Hg<sub>2</sub>CN<sub>2</sub>Cl<sub>2</sub> [P2<sub>1</sub>/c]; r²SCAN; volume 20.4 A^3/atom; vs experiment: volume = 19.75 Å³/atom (diffraction)
C<sub>2</sub>H<sub>10</sub>O<sub>3</sub>S [P2<sub>1</sub>/c]; r²SCAN+rVV10; volume 8.8 A^3/atom; vs experiment: volume = 9.62 Å³/atom (175 K, diffraction)